Calculated properties

Task: estimate the DFT (PBE) result for rhombohedral LaAlO3 in R-3c.
Answer: shear elastic modulus 95.6 GPa and Young's modulus E 244 GPa

Q: What does r²SCAN+rVV10 give for BiMgNa in P4/nmm, tetragonal?
A: The V/N is 28.3 Å^3/atom.

Q: What does r²SCAN+U give for MnRhO3 in Pna21?
A: The V/N is 10.1 Å^3/atom.

Task: estimate the r²SCAN+rVV10 result for BBe2F3H4 in P21/c, monoclinic.
Answer: net magnetic moment μ 0.00 μ_B/atom

Q: What does r²SCAN+U give for BaCa2O5Ti in I4/mcm, tetragonal?
A: The mass per unit volume is 4.38 g cm⁻³ and the E_hull (compound itself excluded from the hull) is 107 meV per atom.

Task: estimate the r²SCAN+U, by a search for non-collinear orders result for F2MnNa3O3Rh in P3m1, trigonal.
Answer: net moment μ_net with unconstrained spin directions 0.00 μB per formula unit

Q: What does DFT (PBE) give for ErGa4Ti2 in I4/mmm, tetragonal (remark: 4f moments left out)?
A: The net magnetic moment μ is 0.00 μ_B/atom.
Experiment gives it a saturation moment per atom of 1.286 μB (magnetisation).

Task: estimate the DFT (PBE) result for B2Co5Ta3 in P4/mbm, tetragonal.
Answer: net magnetic moment μ 0.00 μ_B/atom

Task: estimate the r2SCAN meta-GGA result for CdMgP4Si2 in Pc, monoclinic.
Answer: enthalpy of formation -0.41 eV per atom

Task: estimate the r2SCAN meta-GGA result for As4Co3Mn5 in Pm, monoclinic.
Answer: largest atomic magnetic moment 3.84 μ_B, magnetisation μ0M 0.70 T, magnitude of the spin polarisation of the Fermi-level density of states 74 % and lowest energy among non-FM spin configurations, referenced to FM -49 meV per magnetic atom

Task: estimate the r2SCAN meta-GGA result for B3Co2CrRe3 in Amm2, orthorhombic (no spin).
Answer: enthalpy of formation -0.15 eV per atom

Task: estimate the HSE06 hybrid DFT result for fergusonite LaNbO4.
Answer: calculated min. direct gap 5.43 eV
Experimentally, LaNbO4 (C2/c) has an optical gap of 4.35 eV (from a fit that allows for excitons, at an unstated temperature, by diffuse reflectance, on a powder).

Task: estimate the r²SCAN+U result for Co2CsF7 in I4/mcm, tetragonal.
Answer: net magnetic moment μ 0.00 μ_B/atom

Q: What does r2SCAN meta-GGA give for AsO4V in I41md, tetragonal?
A: The largest atomic magnetic moment is 1.40 μ_B, the magnetisation μ0M is 0.00 T, the magnitude of the spin polarisation of the Fermi-level density of states is 0.0 % and the lowest energy among non-FM spin configurations, referenced to FM is -9 meV per magnetic atom.

Q: What does r2SCAN meta-GGA give for Al2O12Sr3Te2 in P-4m2, tetragonal?
A: The net magnetic moment μ is 0.00 μ_B/atom.

Q: What does r²SCANh give for BeGe2N4Zn in P-4m2, tetragonal?
A: The V/N is 10.1 Å^3/atom.

Q: What does DFT (PBE) give for LaLiTe2 in Pnma, orthorhombic?
A: The mass per unit volume is 4.78 g cm⁻³, the E_hull (compound itself excluded from the hull) is 44 meV per atom and the cohesion energy is 4.02 eV per atom.

Task: estimate the r²SCAN+U result for Bi4CoNiO8 in P-4, tetragonal.
Answer: V/N 15.8 Å^3/atom

Task: estimate the r²SCAN+rVV10 result for MgS5V4 in P-1, triclinic.
Answer: enthalpy of formation -1.30 eV per atom

Task: estimate the r²SCAN+U result for Ca5Cr2FeO8 in Pmmm, orthorhombic.
Answer: enthalpy of formation -2.69 eV per atom

Q: What does r²SCAN+U give for Mn3NaO4 in I-4, tetragonal?
A: The V/N is 12.5 Å^3/atom.

Task: estimate the a study of an altermagnet's splitting in HSE06 (with r²SCAN's k-mesh correction) result for perovskite CaO3Tc (remark: from a coarse k-mesh).
Answer: average altermagnetic spin splitting (HSE06) 0.024 eV

Q: What does r2SCAN meta-GGA give for FeGe3Mo in P-4c2, tetragonal?
A: The largest atomic magnetic moment is 2.36 μ_B, the magnetisation μ0M is 0.29 T, the magnitude of the spin polarisation of the Fermi-level density of states is 99 % and the lowest energy among non-FM spin configurations, referenced to FM is 59 meV per magnetic atom.

Q: What does r2SCAN meta-GGA give for AsFeTa in Pnma, orthorhombic?
A: The magnitude of the spin polarisation of the Fermi-level density of states is 0.0 %.